Compound & Symmetry & Case & Functional & Remark & Result & observed \\
\hline
Ag2Nb(S2)(P2S6) & Pnma & - & r2SCAN0 & - & lattice parameter along the a axis 12.427 angstrom; unit cell dimension b 26.542 angstrom; c-axis lattice parameter 6.792 angstrom & a = 12.219, b = 26.372, c = 6.752 Å (diffraction, on the paper's own axes) \\
LuCo$_3$B$_2$ & P6/mmm & - & B3LYP & - & Co spin magnetic moment m$_s$ 0.88 μ_B & - \\
1T-tin disulfide & - & geometry optimized at the r²SCAN+rVV10 level & GLLB-SC & - & theoretical lowest direct bandgap 3.05 eV & smallest direct gap = 2.88 eV (optical measurement) \\
BaHgSe$_2$ & Pmc2$_1$ & - & HSE06 & - & theoretical lowest direct bandgap 1.68 eV & band gap = 1.56 eV (optical diffuse reflectance spectroscopy) \\
BaMn$_2$P$_2$ & I4/mmm & - & vdW-DF3-opt2 & - & longitudinal velocity of sound 5.31 km/s; speed of sound (shear) 2.98 km/s; Debye temp. 372 K & Debye temperature = 348 K (ThCr2Si2-type tetragonal, single crystal, calorimetric, low-temperature heat capacity) \\
Rh$_2$FeSn & I4/mmm & - & r2SCANh & - & average volume per atom 14.8 Å³/atom & - \\
BaY2ZnO5 & Pnma & - & revPBE & - & enthalpy of formation -2.71 eV per atom & - \\
CuFeS$_2$ (copper iron sulfide) & I$\bar{4}$2d & - & PBE0 & - & theoretical band-gap energy 2.30 eV & band gap = 0.53 eV \\
InF$_3$ (indium fluoride) & R$\bar{3}$c & - & r2SCANh & - & enthalpy of formation -2.84 eV per atom & formation enthalpy = -1189 kJ/mol, or -3.081 eV/atom \\
BiMn2O5 & Pbam & - & r2SCAN+rVV10 & - & enthalpy of formation -1.94 eV per atom & - \\
KH$_3$Se$_2$O$_6$ (potassium trihydrogen selenite) & Pbcn & geometry optimized at the r²SCAN+rVV10 level & HSE06 with spin-orbit coupling & - & theoretical band-gap energy 6.07 eV & optical gap = 4.88 eV (single crystal, 293 K, optical absorption edge) \\
UO$_2$ (uranium dioxide) & Fm$\bar{3}$m & - & PBE+D3 & - & magnetic moment 0.67 μ_B/atom & - \\
rock-salt MnO & Fm-3m & - & rVV10 & in its own antiferromagnetic order & magnetic moment 0.00 μ_B/atom & - \\
cesium silver bismuth bromide double perovskite & - & - & SCAN & - & theoretical band-gap energy 1.49 eV & band gap = 1.96 eV (indirect) \\
hcp terbium & - & - & rVV10 & 4f moments left out & magnetic moment 0.00 μ_B/atom & saturation moment per atom = 9.34 μB (magnetization) \\
orthorhombic lead hafnate & Pbam & - & BLYP & - & average volume per atom 14.9 Å³/atom & volume = 14.10 Å³/atom (100 K, diffraction) \\
NaCl-type barium oxide & - & - & HSEsol & without LO-TO splitting & highest-frequency Γ mode without LO–TO splitting 106 cm⁻¹ & highest zone-centre phonon = 146 cm⁻¹ (infrared TO mode) \\
alpha-zirconium & P6$_3$/mmc & - & vdW-DF2 & - & elastic stiffness constant C$_{33}$ 153 GPa; elastic stiffness constant C$_{44}$ 25.9 GPa; elastic stiffness constant C$_{66}$ 37.4 GPa & C33 = 166 GPa (single crystal), C44 = 32 GPa (hexagonal, single crystal, 293 K), C66 = 43.2 GPa (α, single crystal, 73 K) \\
pyrite-type rhodium diselenide & - & - & r2SCAN+rVV10 & - & average volume per atom 18.2 Å³/atom & volume = 17.84 Å³/atom (diffraction) \\
perovskite potassium nickel trifluoride & - & - & BEEF-vdW & - & Ni spin magnetic moment m$_s$ 1.60 μ_B & ordered moment = 1.9 μB (perovskite, for Ni, neutron diffraction) \\
CsMnBr$_3$ (cesium manganese bromide) & P6$_3$/mmc & - & r2SCANh & - & elastic stiffness constant C$_{33}$ 41.7 GPa; elastic stiffness constant C$_{44}$ 2.4 GPa; elastic stiffness constant C$_{66}$ 9.2 GPa & C33 = 39.3 GPa (single crystal, 298 K, ultrasonic phase comparison), C44 = 2.9 GPa (single crystal, 298 K, ultrasonic phase comparison) \\
KB$_6$ (potassium hexaboride) & Pm$\bar{3}$m & - & MS2 & - & average volume per atom 10.6 Å³/atom & - \\
Co$_2$B (dicobalt boride) & I4/mcm & - & MACE-MPA-0 (a learned potential that was trained on PBE), at its own relaxed structure and not DFT's & - & enthalpy of formation -0.26 eV per atom & - \\
A15 Nb$_3$Ir & - & - & optB88-vdW & - & magnetic moment 0.00 μ_B/atom & - \\